Simulation summary

Ce3Ta2N6 in I4/mmm, #139 by r²SCAN -> energy of formation -1.62 eV/atom
VRu in Pmma, #51 by r²SCAN -> energy of formation -0.32 eV/atom
ReMn in Pnma, no spin by r²SCAN -> energy of formation 0.29 eV/atom
LiCu3ZrSe4 in P-43m by r2SCAN+rVV10 -> energy of formation -0.81 eV/atom
BaBr6 in C2/c by r²SCAN -> energy of formation -1.06 eV/atom
CuAlS2 in Pna2_1, #33 by r²SCAN -> energy of formation -0.96 eV/atom
CrVO3 in R32, #155 by r2SCAN+U -> energy of formation -2.43 eV/atom
LiTbAs in P4/nmm, #129 by PBE -> energy of formation -1.02 eV/atom
GdCdAlTiO6 in P2_1, #4 by r2SCAN+U -> energy of formation -3.11 eV/atom
GaTaO4 in P-42c, #112 by r2SCAN+rVV10 -> energy of formation -2.43 eV/atom
Ba2TeClF2 in Cmmm, #65 by r²SCAN -> energy of formation -3.15 eV/atom
Hg4SO4 in C222, #21 by r²SCAN -> energy of formation -0.75 eV/atom
ScNi5 in P6/mmm, #191 by r²SCAN -> energy of formation -0.26 eV/atom
Cs5MnSe4 in I-4, #82 by PBE -> energy of formation -0.93 eV/atom
Ti4VSi2B in I4/mcm by r²SCAN -> energy of formation -0.69 eV/atom
Mn3Zn in P4/mmm, #123 by r²SCAN -> energy of formation -0.03 eV/atom
RbCrCl3 in P3_121, #152 by PBE+U -> energy of formation -1.73 eV/atom
monoclinic Gd2O3 by r2SCAN+rVV10 -> energy of formation -3.77 eV/atom; vs expt.: formation enthalpy -1824 kJ/mol (powder, 298 K, solution calorimetry)
KFeTe2 in C2/m by r²SCAN -> energy of formation -0.62 eV/atom
CsBiP2S6 in Pc, #7 by r2SCAN+rVV10 -> energy of formation -0.60 eV/atom
ScNbF6 in Fm-3m, #225 by r²SCAN -> energy of formation -3.60 eV/atom
LiCrGeS4 in Imma, #74 by r²SCAN -> energy of formation -0.82 eV/atom
Ti3SnB in Pm-3m, #221 by PBE -> energy of formation -0.49 eV/atom
K3NiCl5 in P63/mcm by r2SCAN+U -> energy of formation -1.76 eV/atom
CaCuO2Br in Cmcm by r2SCAN+rVV10 -> energy of formation -1.78 eV/atom
RbSrBi in P4/nmm, #129 by r²SCAN -> energy of formation -0.87 eV/atom
Na2CdS2 in P2_1/c, #14 by r2SCAN+rVV10 -> energy of formation -1.05 eV/atom
SnVF5 in Ima2, #46 by r2SCAN+U -> energy of formation -2.82 eV/atom
LiCrO2 in I4_1/amd, #141 by r2SCAN+U -> energy of formation -2.37 eV/atom
LaCu2 in P6/mmm, #191 by PBE -> energy of formation -0.22 eV/atom
LiNi3Fe2O8 in Cm, #8 by r²SCAN -> energy of formation -1.41 eV/atom
Nb12Re5S2 in I4/mmm, #139 by r2SCAN+rVV10 -> energy of formation -0.43 eV/atom